Q: What does PET-OMat-S (machine-learned potential) give for GaBP2 (P3m1)?
A: The formation energy is -0.14 eV/atom.

Task: estimate the r2SCAN result for PbSiGe2 (P2).
Answer: N(E) within ~0.2 eV of EF 0.405 states/eV per atom and mean carrier speed at the Fermi energy 9.941 10⁵ m/s

Q: What does RPBE give for Ba2TiMnO6 (P4/mmm) (lattice parameters set to Sr2TiMnO6 values)?
A: The computed energy band gap is 0.00 eV.

Task: estimate the LDA result for ZnIn2SiO6 (R-3) (biaxially strained by +3% in the (0001) plane).
Answer: average electron effective mass 0.18 m0

Q: What does r2SCAN give for BaTi2ZrO6 (R32) (at 6 GPa)?
A: The magnetization M is 0.20 μ_B/atom.

Q: What does MACE-MPA-0 (machine-learned potential) give for Ti3PtSi4 (Pm)?
A: The formation energy is -0.61 eV/atom.

Task: estimate the PBEsol result for TiSiC2 (P3m1) (biaxially strained by +3% in the (0001) plane) (remark: without LO-TO splitting).
Answer: top zone-centre optical mode 780 1/cm

Q: What does rVV10 give for ordered W0.25Mo0.75Te2 (Imm2)?
A: The bulk modulus B is 40 GPa.

Q: What does PET-OMat-S (machine-learned potential) give for In2GaP3 (I-4m2) (remark: without LO-TO splitting)?
A: The top zone-centre optical mode is 333 1/cm.

Task: estimate the LDA result for SnSi3C2Ge2 (Cm) (+1% biaxial strain in (010), no Poisson relaxation).
Answer: computed energy band gap 0.00 eV

As measured, Fe3Sn (P63/mmc) has an ordered moment of 2.27 μB (single crystal, for Fe, 2 K, SQUID saturation magnetisation per Fe).
Q: What does MS2 give for Fe3Sn (Fm-3m)?
A: The N(E) within ~0.2 eV of EF is 0.853 states/eV per atom, the mean carrier speed at the Fermi energy is 3.311 10⁵ m/s, the spin polarisation of the electronic states near the Fermi level is -48.57 % and the highest spin magnetic moment among all atomic sites is 2.558 Bohr magnetons.

Q: What does MACE-MPA-0 (machine-learned potential) give for CoNiSn2 (P-3m1)?
A: The Voigt–Reuss–Hill shear modulus is 40.42 GPa, the VRH-averaged elastic modulus E is 108.3 GPa, the elastic tensor component C11 is 156.3 GPa, the elastic tensor component C12 is 105.0 GPa, the elastic tensor component C13 is 90.49 GPa and the elastic tensor component C33 is 138.0 GPa.